We ran HSE06 on Y4SSe5 in C2/m (on the lattice of Sc4SSe5) (remark: doubtful) and found that its computed energy gap is 0.3 eV.

When VSi4 in Im-3m is calculated with SCAN, the N(E) within ~0.2 eV of EF is 0.486 states/eV per atom.

We ran PBEsol on CdSnO2 in I-42d and found that its N(E) within ~0.2 eV of EF is 0.197 states/eV per atom.

We ran PET-OMat-S (machine-learned potential) on Sr2Pd4Si3 in I-4m2 and found that its shear modulus (VRH average) is 27.46 GPa, its isotropic Young's modulus in the Voigt–Reuss–Hill (VRH) scheme is 74.02 GPa, its C11 is 119.2 GPa, its C12 is 45.23 GPa, its C13 is 69.42 GPa and its C33 is 132.3 GPa.

When V2ReS6 in Cm (-0.75% uniaxial strain along [010]) is calculated with r2SCAN+D3(BJ), the average volume per atom is 17 Å³/atom.

We ran TASK on Y3Al3In2N8 in P2/m and found that its computed energy gap is 3.0 eV.

We ran SevenNet-0 (machine-learned potential) on ordered GaAs0.375Sb0.625 in P3m1 and found that its formation enthalpy is -0.2 eV/atom.

When Fe5Sn in C2/m (spins ferromagnetic) is calculated with vdW-DF2, the magnetic moment per atom is 1.9 μB/atom.

When CsTaSb2O8 in C2/m is calculated with PBEsol, the formation enthalpy is -1.8 eV/atom.

We ran PET-OMat-S (machine-learned potential) on β-MoNi4 (+1.5% uniaxial strain along [110]) and found that its average volume per atom is 12 Å³/atom. In experiments on unstrained MoNi4 (I4/m), the volume is 11.66 Å³/atom (diffraction).

We ran r²SCAN on V8Co in I4/mmm and found that its N(E) within ~0.2 eV of EF is 1.105 states/eV per atom.

When Sr5Se4Te in I4/m is calculated with SOGGA, the C13 is 13.03 GPa, the C33 is 103.2 GPa, the C44 is 19.13 GPa, the νH is 0.240, the aggregate compressional wave velocity VP is 4.102 km/s and the isotropic aggregate VS is 2.400 km/s.

When Ta2Nb7 in C2/m (at 6 GPa) is calculated with r²SCAN, the N(E) within ~0.2 eV of EF is 1.328 states/eV per atom.

We ran MACE-MPA-0 (machine-learned potential) on Cd7ZnSeTe7 in R3m and found that its shear modulus (VRH average) is 12.59 GPa, its isotropic Young's modulus in the Voigt–Reuss–Hill (VRH) scheme is 33.73 GPa, its C11 is 55.42 GPa, its C12 is 26.09 GPa, its C13 is 22.16 GPa and its C33 is 63.14 GPa.

We ran SCC-DFTB+LJ (tight binding) on C16H11N3 in P-1 (at 4 GPa) (remark: doubtful) and found that its reciprocal of the direction-averaged inverse hole effective mass is 7.154 m_e.

We ran LDA on ordered In0.625Ga0.375Se in P3m1 and found that its computed energy gap is 0.3 eV.